orthorhombic Ni-Cu-Al compound Ni2CuAl3 [Cmmm] / DFT-PBE / calculated E_gap: 0.00 eV
Au2SO4 [Fddd], sheet, 4 layers / DFT-HSE06 / calculated E_gap: 2.46 eV
AgAl [P-3m1], (10-10) surface, 7.7 Å film / DFT-PBE / calculated E_gap: 0.00 eV
orthorhombic AlGa2P2As [Imm2] / HSE06@PBE / calculated E_gap: 2.16 eV
orthorhombic ordered W0.5Mo0.5Se2 [Pmma], sheet, 4 layers / optB88-vdW / calculated E_gap: 1.00 eV; vs measured: W0.5Mo0.5Se2 (monolayer, P63/mmc): optical gap 1.63 eV (monolayer, 12 K, photoluminescence)
orthorhombic ordered Sn0.5Si0.5O2 [Pmn21] / HSE06@PBE / calculated E_gap: 3.89 eV
Al2S3 [R-3c], (10-10) surface, 5.2 Å film / DFT (LDA) / calculated E_gap: 2.65 eV; vs measured: bulk Al2S3 (wurtzite): band gap 4.1 eV (298 K)
SnGeTe2 [Cm], (010) surface, 6.4 Å film / DFT-PBEsol / calculated E_gap: 0.28 eV
B3 AlP / GW (G0W0 from PBE) / calculated E_gap: 2.24 eV; vs measured: band gap 2.45 eV (300 K, indirect)
hexagonal LaCl3 [P63/m], (0001) surface plane, 6.6 Å film / HSE06@PBE / calculated E_gap: 6.45 eV; vs measured: bulk LaCl3 (P63/m): band gap 7.0 eV
InGa2P3 [Imm2], (010) surface, 5.9 Å film / HSE06@PBE / calculated E_gap: 0.82 eV
HfSeTe [P3m1], sheet, 3 layers / optB88-vdW / calculated E_gap: 0.00 eV
hexagonal Ag-Ga-Sn compound Ag2GaSn [P-6m2], (11-20) surface plane, 8.1 Å film / DFT-PBEsol / calculated E_gap: 0.00 eV
rutile HfO2 [P42/mnm], (001) surface, 8.1 Å film / HSE06@PBE / calculated E_gap: 4.77 eV; vs measured: bulk HfO2 (monoclinic, P21/c): band gap 5.7 eV
Hf2TiMoC4 [C2/m] / DFT-r2SCAN / calculated E_gap: 0.00 eV
NaBiTi2O6 [R3] / DFT-HSE06 / calculated E_gap: 3.94 eV; vs measured: Bi0.5Na0.5TiO3 (rhombohedral perovskite, R3c): band gap 3.3 eV
orthorhombic ordered NiGe0.5Si0.5 [Pmn21], (010) surface plane, 15.8 Å film / DFT-PBE / calculated E_gap: 0.00 eV
TiO2-II [Pbcn] / DFT-HSE06 / calculated E_gap: 4.13 eV; vs measured: TiO2 (Pbcn): band gap 3.18 eV (powder, nanostructure, valence-loss EELS and UV-VIS diffuse reflectance)
monoclinic Au-Ag-In compound AuAg3In2 [Pm] / DFT-r2SCAN / calculated E_gap: 0.00 eV
tetragonal Pd-In compound PdIn2 [I4/mmm] / DFT-r2SCAN / calculated E_gap: 0.00 eV
monoclinic indium oxide (In2O3) [C2/m], (001) surface plane, 6.6 Å film / vdW-DF2 / calculated E_gap: 0.79 eV; vs measured: In2O3 (Ia-3): optical gap 3.75 eV (undoped)
MgZnSe2 [P63mc], (10-10) surface, 10.8 Å film / GLLB-SC / calculated E_gap: 3.31 eV
Al2PAs [R3m], (11-20) surface, 5.9 Å film / DFT (LDA) / calculated E_gap: 0.24 eV
Cr [Im-3m], (111) surface, 4.9 Å film / r²SCAN+rVV10 / calculated E_gap: 0.00 eV; vs measured: bulk Cr (bcc, Im-3m): band gap 0 eV (a metal, no gap)